crystal & space group & system & functional & remark & maximum zone-center phonon frequency (no LO-TO splitting) [cm-1] & measured \\
\hline
trigonal Mg2SiO4 & P-3m1, no. 164 & -3% biaxial strain in the (10-10) plane & rigid-ion Morse (force field) & without LO-TO splitting & 913 & unstrained Mg2SiO4 (spinel, Fd-3m): highest zone-centre phonon = 837 cm⁻¹ (powder, micro-Raman) \\
trigonal Sn2InAu & P-3m1, no. 164 & - & WC & without LO-TO splitting & 140 & - \\
tetragonal OsCaS3 & I4/mcm, no. 140 & - & MACE-MPA-0 (machine-learned potential) & without LO-TO splitting & 439 & - \\
B2 AlSc & Pm-3m, no. 221 & - & PET-OMAD-S (machine-learned potential) & without LO-TO splitting & 292 & - \\
GeI2 & - & 2D slab & r²SCAN & without LO-TO splitting & 188 & - \\
tetragonal ScLa2O2 & I4/mmm, no. 139 & - & SevenNet-l3i5 (machine-learned potential) & without LO-TO splitting & 442 & - \\
VMo2N3 & P63/mmc & - & SevenNet-0 (machine-learned potential) & without LO-TO splitting & 662 & - \\
trigonal PtS2 & P-3m1, no. 164 & +3% uniaxial strain along [1-100] & optB88-vdW & without LO-TO splitting & 333 & PtS2 (P-3m1): highest zone-centre phonon = 343 cm⁻¹ (film, Raman) \\